Crystal & Space group & Theory & Remark & Calculated band-gap energy [eV] & experiment \\
\hline
CrPaAsO6 & P-31c & HSE06 & - & 0.00 & - \\
NpNa$_2$Br$_6$ & P4$_2$/mnm & HSE06 & - & 2.77 & - \\
Bi2Se2S & R3m & GW (G0W0@r2SCAN) & - & 1.12 & - \\
Zr$_2$HfMg$_3$N$_6$ & C2/m & HSE06 & - & 2.07 & - \\
RhPtAgO$_4$ & Imma & HSE06 & - & 2.23 & - \\
NaGeAsO$_5$ & C2/c & HSE06 & - & 3.85 & - \\
CuTmCaSe$_2$S & Cmcm & HSE06 & 4f levels left out & 1.90 & - \\
Ni$_4$BaP$_2$ & R$\bar{3}$m & r²SCAN & - & 0.00 & - \\
Rh2NiSi & Fm-3m & HSE06 & - & 0.00 & - \\
Mn$_2$AgTl$_3$Cl$_8$ & P$\bar{3}$m1 & r2SCAN+U+rVV10 & - & 3.36 & - \\
tetragonal VLaO$_4$ & I4$_1$/amd & GW (G0W0@r2SCAN) & - & 5.21 & VLaO4 (monoclinic monazite, P21/c): band gap 3.5 eV (powder) \\
BiLaCa & I4/mmm & r2SCAN+rVV10 & - & 0.00 & - \\
C$_{19}$H$_{18}$N$_2$ & P$\bar{1}$ & HSE06 & - & 3.21 & - \\
YCeH$_2$Cl$_4$ & P$\bar{6}$m2 & r2SCAN+rVV10 & - & 0.93 & - \\
InFeBa$_2$O$_6$ & P4/mmm & HSE06 & - & 0.00 & - \\
BaV7O9 & P4/mmm & HSE06 & - & 0.00 & - \\
LuCeLi$_2$F$_8$ & I$\bar{4}$ & HSE06 & - & 4.87 & - \\
FrMnAtO6 & P312 & HSE06 & - & 2.57 & - \\
MgSe$_2$ & Pnnm & HSE06 & - & 2.01 & - \\
GaAgGeO$_4$ & I$\bar{4}$ & HSE06 & - & 2.92 & - \\
WNb$_2$SeS$_5$ & Cm & r2SCAN+rVV10 & - & 0.00 & - \\
half-Heusler IrTaGe & - & HSE06 & - & 1.62 & band gap 1.64 eV (cubic half-Heusler (LiAlSi-type), ceramic, 300 K, UV-vis diffuse reflectance) \\
huntite-type erbium iron borate & R32, #155 & HSE06 & 4f levels left out & 3.80 & - \\
Ca4AuInPb2 & R-3m & r²SCAN & - & 0.00 & - \\
RaPb4S5 & Immm & HSE06 & - & 1.58 & - \\
V$_2$Ni$_2$EuO$_8$ & R$\bar{3}$ & r2SCAN+U & - & 0.18 & - \\
Mg$_6$CaSr$_5$ & Immm & r²SCAN & - & 0.00 & - \\
Tl$_2$Cs$_2$Se$_3$ & C2/m & r2SCAN+rVV10 & - & 0.42 & - \\
Sn$_7$Cl$_2$F$_{12}$ & P$\bar{6}$ & r²SCAN & - & 3.34 & - \\
GaCoF$_5$ & C2/c & HSE06 & - & 5.10 & - \\
Ba$_4$As$_2$O & I4mm & HSE06 & - & 1.23 & - \\
CdTe & R$\bar{3}$m & HSE06 & - & 1.69 & CdTe (phase not stated): band gap 1.5 eV (unstressed) \\